First-principles data

LaAgO2 (R-3m), at 10 GPa; DFT (LDA); computed smallest direct gap 2.789 eV
ordered In$_{0.5}$Ga$_{0.5}$N (P$\bar{4}$m2), +1.8% [110]/[001] shear strain; GW (G0W0 from PBE); computed smallest direct gap 0.885 eV; vs experimental value: In0.5Ga0.5N (alloy, wurtzite, P63mc): band gap = 1.75 eV (film, 295 K, optical absorption)
berthierite (FeSb$_2$S$_4$); DFT-r2SCAN; computed smallest direct gap 0.975 eV
ordered GeSe$_{0.25}$Te$_{0.75}$ (C2/m); HSE06@PBE; computed smallest direct gap 0.572 eV
InAlO$_3$ (P6$_3$/mmc), -1.5% equibiaxial strain in (0001); DFT-PBEsol; computed smallest direct gap 2.754 eV
SnHfO$_4$ (P$\bar{4}$2$_1$m); PBE0@PBE; computed smallest direct gap 5.180 eV
PbF$_2$ (lead fluoride) (P2$_1$2$_1$2$_1$), +2.25% [100]/[010] shear strain; DFT-PBE; computed smallest direct gap 4.342 eV; vs experimental value: unstrained PbF2 (cubic, Fm-3m): band gap = 5.0 eV
RbH (Fm-3m), on the lattice of CsH; PBE0@PBE; computed smallest direct gap 4.581 eV; vs experimental value: unstrained RbH (Fm-3m): optical gap = 4.91 eV (at an unstated temperature, by optical transmission)
ordered AlP$_{0.25}$Sb$_{0.75}$ (Pmm2), +2% equibiaxial strain in (001); GW (G0W0 from PBE); computed smallest direct gap 1.140 eV
ordered Al$_{0.75}$Ga$_{0.25}$H$_3$ (R$\bar{3}$m); HSE06@PBE; computed smallest direct gap 4.304 eV
W3MoS8, sheet, -2% uniaxial strain in its plane, at right angles to a shortest lattice vector; HSE06@PBE; computed smallest direct gap 2.399 eV
Mg$_3$Sb$_2$ (magnesium antimonide) (P$\bar{3}$m1), -2.25% equibiaxial strain in (0001); DFT-r2SCAN; computed smallest direct gap 1.934 eV
GeTi$_2$O$_6$ (C2); r2SCAN0; computed smallest direct gap 6.614 eV
In$_2$GeSiO$_7$ (Cm); HSEsol; computed smallest direct gap 3.894 eV
InGa$_3$Te$_2$Se$_2$ (P3m1), -1.6% equibiaxial strain in (0001); HSE06@PBE; computed smallest direct gap 1.228 eV
ordered Hf$_{0.5}$Ti$_{0.5}$O$_2$ (I$\bar{4}$m2); GW (G0W0 from PBE); computed smallest direct gap 4.384 eV